1. O₄TbV in I4₁/amd, tetragonal: PBE0 bulk modulus B0 139 GPa [experimental value: bulk modulus 122 GPa (zircon, powder, 300 K, high-pressure synchrotron XRD)]
2. rock-salt MgS in Fm-3m: r²SCAN calculated band gap 3.48 eV
3. B₆Yb in Pm3̄m, cubic: PBEsol mean atomic volume 9.8 Å^3/atom
4. Na5Al3F14 in P4/mnc: HSE06+D3 calculated min. direct gap 9.28 eV